* RuZn16Sn15As24N8 (P1, #1): r²SCAN density 5.85 g/cm³, energy above competing phases 115 meV/atom, cohesive energy 3.02 eV/atom
* Ba3Si4P6 (P21/m, #11): DD-RSH-CAM with spin-orbit coupling calculated band gap 1.13 eV
* B3 BeSe: r2SCAN, without spin-orbit coupling, over all directions mean electron mass 0.35 m_e
* Th5PSe4 (I4/mmm, #139): r2SCAN+rVV10 volume 25.8 Å³/atom
* Ga(IO3)3 (P63, #173): r²SCAN volume 14.7 Å³/atom; vs observed: volume = 14.56 Å³/atom (290 K, diffraction)
* Ca2Nb3O8 (C2/m, #12): r²SCAN largest atomic moment 0.33 μB, magnetisation 0.00 T, lead of parallel spins over the best other order -41 meV per magnetic atom
* PdCdSb(110) slab (F-43m, #216): r²SCAN work function 4.61 eV
* Sc3CoC4 (Immm), (001) surface: RPBE adsorption energy of H by RPBE -0.37 eV, adsorption energy of N by RPBE -0.77 eV, adsorption energy of H less that of N by RPBE 0.40 eV
* Mn5Fe5Si6 (Amm2): r²SCAN calculated band gap 0.00 eV
* VPd2 (Immm): r²SCAN energy of formation -0.31 eV/atom
* YAlSi(130) slab (Cmcm, #63): RPBE adsorption energy of H by RPBE -0.11 eV
* Ag2SnTe3(011) slab (Cc, #9): r2SCAN+rVV10 surface energy 0.42 J/m2
* BaPt2 (Fd-3m), (331) surface: r²SCAN surface energy 0.95 J/m2
* Ba2Ge2Se5 (Pnma, #62): r2SCANh energy of formation -1.34 eV/atom
* Cs2HoF5(101) slab (Pnma, #62): band alignment in G0W0 (on r2SCAN's bands) (remark: 4f levels left out) ionisation energy by G0W0 9.31 eV, electron affinity by G0W0 -1.34 eV
* Zr6C2O(011) slab (Pnnm, #58): BEEF-vdW, on RPBE's structures adsorption energy of H by BEEF-vdW -1.02 eV
* NdCu3Ga4O12 (Im-3, #204): r2SCAN+U energy of formation -1.79 eV/atom
* TbPd5Sn (P4/mmm): r²SCAN density 10.69 g/cm³, energy above competing phases 19 meV/atom, states at Fermi level 0.17 per eV per atom
* Nb3Tc2 (I4/mmm, #139): r²SCAN net moment 0.00 μB/atom
* NbCo6Al5 (Cmmm, #65): r²SCAN root-mean-square Fermi velocity 4.31 10⁵ m/s
* ZnIn4P4S (R3m, #160), neutral S vacancy defect: r2SCAN+rVV10 change of the net moment by a vacancy 0.00 μB
* Ca16RuSi7O32 (P1, #1): HSE06 calculated band gap 2.99 eV
* Bi2TiO5(310) slab (Cmc21, #36): PBEsol ionization energy 6.74 eV
* cubic Pb2MgWO6: HSE06 volume 12.6 Å³/atom; vs observed: Pb2MgWO6 (Pnma): volume = 12.88 Å³/atom (diffraction)